crystal; symmetry; system; method; remark; result; experiment
sodium niobium oxide (NaNbO3); R3c; -; PBE; doubtful: it includes the strain energy of another functional's geometry; formation energy -2.5 eV/atom; NaNbO3 (orthorhombic perovskite, Pbcm): formation enthalpy -1299 kJ/mol, or -2.692 eV/atom (powder, 298 K, oxide melt solution calorimetry with thermochemical cycle)
monoclinic lanthanum tantalate; -; neutral oxygen vacancy (V_O) (site 3 of 4), vs. pure elements, 24 atoms/cell; PBE; -; formation energy 6.3 eV; -
CaBe2As2; P-3m1; neutral As vacancy, 45-atom cell; r2SCAN; -; "mean outward shift of the defect site's first shell of neighbours 0.038 Å; largest shift of a host atom 0.250 Å"; -
CdZn3S2Se2; P3m1; (11-20) surface, 10.0 Å film; Stillinger-Weber (force field); -; surface energy 0.9 J/m2; -
ε-gallium(II) selenide; -; two-dimensional (2D) nanosheet, 2 layers thick; rev-vdW-DF2; -; electron affinity 4.2 eV; GaSe (phase not stated): electron affinity 3.35 eV
titanium orthosilicate (TiSiO4); Cmmm; nitrogen replacing oxygen (N_O) (next to 1 Si and 2 Ti), 1/16 substitution; PBEsol; -; "lattice constant a 6.247 Å; lattice constant b 6.303 Å; lattice constant c 2.795 Å; mean distance from the doped site to its 3 nearest neighbours 1.896 Å; change in volume per atom 0.618 %"; -
Pt2Se3Te; P3m1; sheet, 3 layers; PBE+D3(BJ); -; "mean distance to the nearest neighbour 2.567 Å; height between the outermost atoms 27.14 Å; mean spacing of the layers 9.766 Å"; -
GeSi2O6; C2; neutral germanium vacancy (V_Ge), vs. pure elements, 36 atoms/cell; PBE; doubtful: it includes the strain energy of another functional's geometry; formation energy 12.0 eV; -
ZrTaC2; R-3m; (11-20) slab, 8.0 Å thick film; PBEsol; -; "mean distance to the nearest neighbour 2.165 Å; distance between the film's outermost nuclei 6.338 Å; shortest distance between two atoms 2.063 Å"; -
Co3NiPtCu3Al8; Pmm2; -; MACE-MPA-0 (machine-learned potential); -; "shear modulus (Hill average) 59.85 GPa; Young's modulus (Hill average) 160.2 GPa; highest zone-centre vibration of the computed cell 356.2 cm⁻¹; energy of mixing from Co3Pt2Cu3Al8 and Co3Ni2Cu3Al8 in the Pmm2 structure 3.623 meV/atom; Poisson's ratio (Hill average) 0.338; longitudinal speed of sound in a polycrystal 5.945 km/s"; -
ZrPtS2Se2; Pm; -; LDA (VWN); -; calculated smallest direct gap 0.617 eV; -
alpha-zirconium monosilicide; Pnma; (010) slab, 7.6 Å thick film; PBE; -; density of states within about 0.2 eV of the Fermi level 0.475 states/eV per atom; -